Calculated properties

HfLi2Cl6 (R-3); rVV10; volume: 22.3 Å³/atom
Zn3PtBa (I4mm), neutral platinum vacancy, relative to the pure elements, supercell of 25 atoms; vdW-DF2 (remark: doubtful: it includes the strain energy of another functional's geometry); formation energy: 2.42 eV
Al5Ti2Zr (C2/m), neutral aluminum vacancy (next to 6 Al, 4 Ti and 2 Zr), relative to the pure elements, supercell of 32 atoms; MACE-MPA-0 (machine-learned potential); formation energy: 2.28 eV
PtZnIn (F-43m), (110) surface, 10.9 Å film; r2SCAN+SOC; work function: 4.37 eV
GaFeV (110) surface (I4mm), t_film = 18.1 Å; HSE03; density of states within about 0.2 eV of the Fermi level: 0.535 states/eV per atom
Te (Pm-3m); PET-MAD-S 1.6 (machine-learned potential); volume: 32.5 Å³/atom; vs observed: Te (P3121): volume 33.99 Å³/atom (diffraction)
In6Pt4Ba (P-6m2), neutral indium vacancy (12-fold site), relative to the pure elements, supercell of 33 atoms; DFT-r2SCAN; formation energy: 1.63 eV
Pb4S2SeTe (R-3m); DFT-HSE06; theoretical widest gap near the Fermi level: 0.941 eV; theoretical gap between filled and empty levels: 0.941 eV